Simulation summary

Within r2SCAN+rVV10, HgNa₄Sb₂ in R-3m, rhombohedral is found to have a magnetic moment per atom of 0.0 Bohr magnetons per atom. Within r2SCAN, CuLi₂O₂ in C2/m, monoclinic is found to have a volume of 9 A^3/atom. In experiments on CuLi2O2 (Immm), the volume is 9.85 Å³/atom (diffraction). Within r2SCAN, Cd₄KP₃ in P4/mmm, tetragonal is found to have a theoretical band gap of 0.7 eV. ScMg₄PS₄ in Cm, monoclinic was studied in HSE06, where its theoretical direct band gap equals 1.09 eV, its density equals 2.79 g/cm³ and its E_compound − E_competing phases equals 35 meV atom⁻¹. Al₅AgLi₂ in P4/mmm, tetragonal was studied in r2SCAN, where its density equals 3.31 g/cm³, its E_compound − E_competing phases equals 70 meV atom⁻¹, its crystal binding energy relative to isolated atoms equals 3.07 eV/atom and its density of states at the Fermi level equals 0.30 per eV per atom. As4Se4 in P21/c was studied in HSE06, where its theoretical band gap equals 1.8 eV. Experiment gives As4Se4 (amorphous) an optical gap of 2.0 eV (approximate). HfMgAc₂O₆ in P2₁/c, monoclinic was studied in r2SCAN, where its volume equals 14 A^3/atom. Pr2Rh3Ir3B4 in P6/mmm (pair: Ir Rh) was studied in PET-OMat, in a cluster expansion on structures that the potential relaxed and DFT didn't (remark: not scaled to DFT), where its antisite concentration at 1000 K from a DFT-scaled cluster expansion of a machine-learned potential equals 50 % and its ordering energy ΔE_ord (CE of a machine-learned interatomic potential, with scaling to DFT) equals 0.0 meV atom⁻¹.